Experiment gives GeO2 (P42/mnm) a volume of 9.23 Å³/atom (diffraction). Within DFT-PBEsol, GeO2 (P43212) is found to have a volume of 15 Å³/atom. 2H-GeC was studied in GFN1-xTB (tight binding), where its volume equals 12 Å³/atom. In3Al2GaN6 (Cm) was studied in DFT-PBEsol, where its volume equals 13 Å³/atom. Within DFT-PBE, ordered NiS0.5Se0.5 (P-6m2, hexagonal) is found to have a volume of 14 Å³/atom. Within PET-OMat-S (machine-learned potential), Zn5S3SeTe (Imm2) is found to have a volume of 23 Å³/atom. KNaTa2O6 (R3, rhombohedral) was studied in DFT (r2SCAN), where its volume equals 14 Å³/atom. ordered Mg0.5Cd0.5S (P3m1, trigonal) was studied in LAK, where its volume equals 25 Å³/atom. NiAg3In8 (P422, tetragonal) was studied in DFT (r2SCAN), where its volume equals 21 Å³/atom.